{"compound": "Ba8Pd3Cu", "space_group": "R-3m, #166", "method": "r2SCAN meta-GGA", "length of lattice vector a [angstrom]": 9.268, "unit-cell edge length c [angstrom]": 22.77}
{"compound": "Hf3Ti4N7", "space_group": "I4mm, #107", "method": "r2SCAN meta-GGA", "length of lattice vector a [angstrom]": 3.100, "unit-cell edge length c [angstrom]": 30.67}
{"compound": "Mg3Au4Sn", "space_group": "Im-3m, #229", "system": "Sb on the Sn site (Sb(Sn)), 1/4 substitution", "method": "r2SCAN meta-GGA", "length of lattice vector a [angstrom]": 6.669, "mean dopant-site bond length (CN = 8) [angstrom]": 2.930, "lattice volume change on a per-atom basis [%]": 0.686}
{"compound": "MgO", "method": "r2SCAN meta-GGA", "length of lattice vector a [angstrom]": 4.195, "crystal density [g cm⁻³]": 3.626, "average nearest-neighbor distance [angstrom]": 2.097, "average distance from Mg to its 6 nearest neighbors [angstrom]": 2.097, "experimental value": "a = 4.208 Å, density 3.6 g/cm³ (periclase, 298 K)"}
{"compound": "chalcopyrite AgGaSe2", "space_group": "I-42d", "system": "Hg substituting for Ag, 1 in 10", "method": "r2SCAN meta-GGA", "length of lattice vector a [angstrom]": 6.050, "unit-cell edge length c [angstrom]": 11.02, "mean dopant-site bond length (CN = 4) [angstrom]": 2.778, "lattice volume change on a per-atom basis [%]": 1.334}
{"compound": "B6P3AsSb2", "space_group": "Cm, #8", "system": "Se on the Sb site (Se(Sb)) (site 2 of 2), 1/12 substitution", "method": "r2SCAN meta-GGA", "length of lattice vector a [angstrom]": 11.21, "b-axis lattice constant [angstrom]": 3.387, "unit-cell edge length c [angstrom]": 9.679, "mean dopant-site bond length (CN = 4) [angstrom]": 2.195, "lattice volume change on a per-atom basis [%]": -0.503}
{"compound": "MgZnSi2P4", "space_group": "I-4, #82", "method": "r2SCAN meta-GGA", "length of lattice vector a [angstrom]": 5.526, "unit-cell edge length c [angstrom]": 10.43}
{"compound": "HfZr4Zn3", "space_group": "P4/mmm, #123", "system": "Nb on the Zr site (Nb(Zr)) (next to 4 Hf, 4 Zn and 4 Zr), 1/16 substitution", "method": "r2SCAN meta-GGA", "length of lattice vector a [angstrom]": 3.272, "unit-cell edge length c [angstrom]": 14.49, "mean dopant-site bond length (CN = 12) [angstrom]": 3.047, "lattice volume change on a per-atom basis [%]": -0.925}
{"compound": "tetragonal AgGaS2", "method": "r2SCAN meta-GGA", "length of lattice vector a [angstrom]": 5.752, "experimental value": "a = 5.757 Å"}
{"compound": "YCuSi", "space_group": "Pmmm, #47", "method": "DFT (PBEsol)", "length of lattice vector a [angstrom]": 3.781, "b-axis lattice constant [angstrom]": 4.057, "unit-cell edge length c [angstrom]": 7.048}
{"compound": "GeSi8C", "space_group": "Cm, #8", "system": "Sn on the Si site (Sn(Si)) (site 5 of 8), 2.08% Sn-doped", "method": "r2SCAN meta-GGA", "length of lattice vector a [angstrom]": 19.41, "b-axis lattice constant [angstrom]": 3.710, "unit-cell edge length c [angstrom]": 5.254, "mean dopant-site bond length (CN = 4) [angstrom]": 2.516, "lattice volume change on a per-atom basis [%]": 0.965}
{"compound": "CN", "space_group": "Pnnm, #58", "system": "Ga on the N site (Ga(N)), 1/24 substitution", "method": "HSE06 hybrid DFT", "length of lattice vector a [angstrom]": 3.918, "b-axis lattice constant [angstrom]": 5.347, "unit-cell edge length c [angstrom]": 2.389, "mean dopant-site bond length (CN = 3) [angstrom]": 1.831, "lattice volume change on a per-atom basis [%]": 3.106}
{"compound": "fluorite-type NiSi2", "method": "r2SCAN meta-GGA", "length of lattice vector a [angstrom]": 5.385, "crystal density [g cm⁻³]": 4.885, "average nearest-neighbor distance [angstrom]": 2.332, "average distance from Ni to its 8 nearest neighbors [angstrom]": 2.332, "experimental value": "a = 5.41 Å (C1 (CaF2 type)), density 4.83 g/cm³ (cubic, 298 K)"}
{"compound": "Rb2MgFeH6", "space_group": "P-3m1, #164", "method": "HSE06 hybrid DFT", "length of lattice vector a [angstrom]": 6.015, "unit-cell edge length c [angstrom]": 4.783, "crystal density [g cm⁻³]": 2.849, "average nearest-neighbor distance [angstrom]": 1.929, "average distance from Rb to its 9 nearest neighbors [angstrom]": 2.981}
{"compound": "CaPb2O2Cl2", "system": "In on the Pb site (In(Pb)) in a sheet, 1/10 substitution", "method": "HSE06 hybrid DFT", "length of lattice vector a [angstrom]": 3.857, "b-axis lattice constant [angstrom]": 12.82, "height difference Δz between the highest and lowest atoms [angstrom]": 3.797, "mean dopant-site bond length (CN = 3) [angstrom]": 2.158, "relative variation of the area per atom [%]": -0.133}
{"compound": "Rb3CrO8", "space_group": "I-42m, #121", "system": "Mn on the Cr site (Mn(Cr)), 1/4 substitution", "method": "HSE06 hybrid DFT", "length of lattice vector a [angstrom]": 7.027, "unit-cell edge length c [angstrom]": 7.959, "mean dopant-site bond length (CN = 8) [angstrom]": 1.985, "lattice volume change on a per-atom basis [%]": 0.690}
{"compound": "LaLuS3", "space_group": "Pnma, #62", "method": "r2SCAN meta-GGA", "length of lattice vector a [angstrom]": 7.344, "b-axis lattice constant [angstrom]": 9.875, "unit-cell edge length c [angstrom]": 6.713, "crystal density [g cm⁻³]": 5.595, "average nearest-neighbor distance [angstrom]": 2.687, "average distance from La to its 6 nearest neighbors [angstrom]": 2.963}
{"compound": "Sc3Ni2Ga", "space_group": "P4/mmm, #123", "method": "r2SCAN meta-GGA", "length of lattice vector a [angstrom]": 3.181, "unit-cell edge length c [angstrom]": 9.855, "crystal density [g cm⁻³]": 5.362, "average nearest-neighbor distance [angstrom]": 2.749, "shortest interatomic distance [angstrom]": 2.710}
{"compound": "MnNiS4", "system": "As on the S site (As(S)) (next to 1 Mn and 2 Ni) in a sheet, 1/24 substitution", "method": "r2SCAN meta-GGA", "length of lattice vector a [angstrom]": 3.340, "b-axis lattice constant [angstrom]": 5.726, "height difference Δz between the highest and lowest atoms [angstrom]": 2.673, "mean dopant-site bond length (CN = 3) [angstrom]": 2.412, "relative variation of the area per atom [%]": -0.508}
{"compound": "Gd3YO6", "space_group": "R-3, #148", "method": "DFT (PBEsol)", "length of lattice vector a [angstrom]": 9.656, "unit-cell edge length c [angstrom]": 11.33}
{"compound": "Mg4In3", "space_group": "Immm", "method": "r2SCAN meta-GGA", "length of lattice vector a [angstrom]": 3.273, "b-axis lattice constant [angstrom]": 4.357, "unit-cell edge length c [angstrom]": 22.16, "crystal density [g cm⁻³]": 4.641, "average nearest-neighbor distance [angstrom]": 3.116, "shortest interatomic distance [angstrom]": 3.097}
{"compound": "Mg3ZrIr4", "space_group": "Im-3m, #229", "method": "r2SCAN meta-GGA", "length of lattice vector a [angstrom]": 6.281}
{"compound": "RhAgCu5Al", "space_group": "Pmm2, #25", "method": "DFT (PBEsol)", "length of lattice vector a [angstrom]": 4.261, "b-axis lattice constant [angstrom]": 5.356, "unit-cell edge length c [angstrom]": 4.468, "crystal density [g cm⁻³]": 9.045, "average nearest-neighbor distance [angstrom]": 2.553, "average distance from Al to its 12 nearest neighbors [angstrom]": 2.602}
{"compound": "Ga5Al3N6As2", "space_group": "P3m1, #156", "system": "Ge on the As site (Ge(As)) (next to 4 Ga), 1/6 substitution", "method": "r2SCAN meta-GGA", "length of lattice vector a [angstrom]": 3.319, "unit-cell edge length c [angstrom]": 22.48, "mean dopant-site bond length (CN = 4) [angstrom]": 2.319, "lattice volume change on a per-atom basis [%]": -0.445}